DFT results

Compound  Space group  Functional  Volume [Å³/atom]  lab value
C₁₆H₁₄FeN₂O₄S  #2  r2SCAN+rVV10  10.2  -
VNa₃P₃O₉N  #198  r2SCAN+U  12.3  volume = 12.40 Å³/atom (298 K, diffraction)
NpTbBaO₆  #163  DFT (r2SCAN)  17.8  -
Ag3(AsF6)I2  C2/m  r2SCAN+rVV10  19.2  -
Nb2Mo4Al3C3  C2/c  DFT (r2SCAN)  13.6  -
IrTiGe  #46  DFT (r2SCAN)  15.1  -
Au₄LaBa  #119  DFT (r2SCAN)  27.0  -
CsNa₂Y₂BO₁₁P₂  #63  DFT (r2SCAN)  14.5  -
Hf₂NpSe₆  #12  r2SCAN+rVV10  27.4  -
K₃H₂Br₃  #12  r2SCAN+rVV10  30.9  -
CdCu₂I₂Br₂  #3  r2SCAN+rVV10  29.4  -
LaPTe  #11  r2SCAN+rVV10  27.4  -
GdPt2Si2  P4/nmm  DFT (r2SCAN)  17.3  volume = 17.17 Å³/atom (diffraction)
FeTiP₂O₈  #1  r2SCAN+U  12.2  -
V₂IrCsO₈  #147  DFT (r2SCAN)  17.6  -
PdCo₄Ti₅  #123  DFT (r2SCAN)  13.8  -